Calculated properties

r2SCAN gives substitutional copper on the iron site (Cu_Fe) in FeNiO4Sn (Imma, orthorhombic) (substituted fraction x = 1/4) a lattice constant a of 5.990 Å, a lattice constant b of 6.261 Å, a lattice constant c of 8.525 Å, a mean distance from the doped site to its 4 nearest neighbours of 2.062 Å and a change in volume per atom of -0.627 %. r2SCAN gives monoclinic barium iridate (No. 15) a lattice constant a of 5.740 Å, a lattice constant b of 9.919 Å, a lattice constant c of 14.39 Å and a β of the conventional cell of 91.67 °. Experiment gives it a = 5.746, b = 9.929, c = 14.343 Å (6-layer polytype, polycrystal, powder X-ray diffraction, on the paper's own axes).